Calculated properties

## C30H36Br2N2O4 [No. 2]
LAK results
remark: doubtful
harmonic mean of the directional hole effective masses: 3.169 m_e

## Sr2OTe [No. 129], at a pressure of 2 GPa
evGW0@r2SCAN results
E_onset (α = 10 μm⁻¹): 4.465 eV
power reflection coefficient at 589 nm: 13.83 %
n(589 nm): 2.184
589 nm extinction coefficient: 0.000
n(193 nm): 2.401
193 nm extinction coefficient: 1.402

## Ti4Ni [I4/m]
r2SCAN-L results
remark: doubtful: it includes the strain energy of another functional's geometry
heat of formation: -0.1 eV/atom

## AlHf2NbO8 [No. 119], biaxial ε_∥ = -1.6%, (001) plane
GGA-PBEsol results
cell volume per atom: 12 Å³ per atom

## YSc2InN4 [No. 8]
r²SCAN results
harmonic mean of the directional hole effective masses: 0.663 m_e
shear modulus (VRH average): 120.5 GPa
isotropic Young's modulus in the Voigt–Reuss–Hill (VRH) scheme: 297.9 GPa
Poisson's ratio from the Hill-averaged bulk and shear moduli: 0.236
longitudinal sound velocity v_l (polycrystalline): 7.779 km s⁻¹

## Ca2HgSn [No. 225]
HSE results
theoretical band-gap energy: 0.3 eV

## Cr2S2ClI [No. 25]
SCAN+rVV10 results
net magnetization: 1.0 μ_B/atom

## La4PdCuZn2 [No. 187]
BEEF-vdW results
cell volume per atom: 28 Å³ per atom

## Li2BeSiTe4 [No. 1], biaxial ε_∥ = +1.5%, (001) plane
sX-LDA results
theoretical band-gap energy: 0.9 eV

## Zr5IrGa2 [No. 139]
r²SCAN results
cell volume per atom: 19 Å³ per atom

## AuCu2InSn4 [No. 164]
GGA-PBEsol results
elastic stiffness c33: 111.3 GPa
elastic stiffness c44: 24.04 GPa
Poisson's ratio from the Hill-averaged bulk and shear moduli: 0.370
longitudinal sound velocity v_l (polycrystalline): 3.431 km s⁻¹
isotropic aggregate V_S: 1.560 km s⁻¹
Debye temperature Θ_D from the average sound velocity: 187.9 K

## monoclinic Cu2SiS3 [Cc], +3.6% shear strain between [100] and [010]
HSE results
electron effective mass: 0.28 m_e

## SO3 [No. 14], [001] axis strained uniaxially by +2%
v2-sregTM results
theoretical band-gap energy: 5.7 eV

## ReO3-type WO3
GGA-PBEsol results
cell volume per atom: 14 Å³ per atom
expt.: WO3 (P21/c): volume 13.24 Å³/atom (diffraction)

## GaAs5 [No. 9], at a pressure of 8 GPa
rev-vdW-DF2 results
theoretical density: 6.522 g/cc
average nearest-neighbor distance: 2.493 Å
shortest Ga nearest-neighbour distance: 2.549 Å
distance from gallium to the furthest atom in its first coordination sphere: 2.616 Å
ΔV/V: -20.27 %

## Sc2NbVO8 [No. 119]
HSE results
theoretical minimum direct band gap: 4.666 eV

## C6H6N4O2 [No. 2]
HISS results
theoretical minimum direct band gap: 4.705 eV

## ZrRu2N [No. 129]
vdW-DF2 results
DOS near E_F (about ±0.2 eV): 0.958 states/eV per atom
degree of spin polarisation around E_F: 22.21 %
largest local spin magnetic moment μ_spin: 0.582 μ_B

## SO2 [No. 46]
HSE results
theoretical minimum direct band gap: 5.054 eV

## 1T-PdSe2, 1T-type starting structure, octahedral coordination
HSE06+D3(BJ) results
cell volume per atom: 19 Å³ per atom
expt.: PdSe2 (Pbca): volume 21.20 Å³/atom (diffraction)

## NaScTe2 [No. 194]
DFT-LDA results
electron effective mass: 0.52 m_e

## ZrSi2-type HfGe2
r²SCAN results
DOS near E_F (about ±0.2 eV): 0.263 states/eV per atom

## SnNb2O6 [C2/c], -2.4% uniaxial strain along [100]
r²SCAN results
a: 16.76 Å
cell parameter along the b axis: 4.934 Å
lattice constant c: 5.602 Å
theoretical density: 5.742 g/cc
average nearest-neighbor distance: 1.907 Å
shortest O nearest-neighbour distance: 1.835 Å
expt.: SnNb2O6 (C2/c): a = 17.12 Å (film, 20 nm, X-ray diffraction, on the paper's own axes)

## Fe7Al [No. 139], biaxial ε_∥ = +1.2%, (001) plane
DFT-LDA results
net magnetization: 1.6 μ_B/atom

## CaLaFe4Si4 [No. 123], fixed CaLaFe4Ge4 cell
HSE results
theoretical band-gap energy: 0.0 eV

## Zr4Ti2TaBi [Amm2]
GGA-PBEsol results
DOS near E_F (about ±0.2 eV): 1.209 states/eV per atom
shear modulus (VRH average): 25.56 GPa
isotropic Young's modulus in the Voigt–Reuss–Hill (VRH) scheme: 71.23 GPa
Poisson's ratio from the Hill-averaged bulk and shear moduli: 0.394
longitudinal sound velocity v_l (polycrystalline): 4.102 km s⁻¹
isotropic aggregate V_S: 1.718 km s⁻¹

## Ni7Sn [No. 187]
r²SCAN results
DOS near E_F (about ±0.2 eV): 1.239 states/eV per atom
degree of spin polarisation around E_F: -69.82 %
largest local spin magnetic moment μ_spin: 0.823 μ_B

## Ni7Si [No. 225]
SevenNet-l3i5 (machine-learned potential) results
lowest zone-centre optic mode frequency (negative when imaginary): 55.44 cm^-1

## Hg3S2Se [R3m]
Stillinger-Weber (force field) results
shear modulus (VRH average): 22.21 GPa
isotropic Young's modulus in the Voigt–Reuss–Hill (VRH) scheme: 59.55 GPa
elastic stiffness c11: 94.01 GPa
elastic stiffness c12: 49.07 GPa
elastic stiffness c13: 44.29 GPa
elastic stiffness c33: 97.94 GPa

## V3GeN [No. 63]
DFT-LDA results
remark: doubtful: it includes the strain energy of another functional's geometry
heat of formation: -1.0 eV/atom

## TiNi3 [No. 59]
r2SCAN+rVV10 results
heat of formation: -0.4 eV/atom
expt.: TiNi3 (DO24, P63/mmc): formation enthalpy -140 kJ/mol

## hexagonal close-packed Ni
DFT-LDA results
remark: doubtful
⟨v_F⟩: 2.011 10⁵ m/s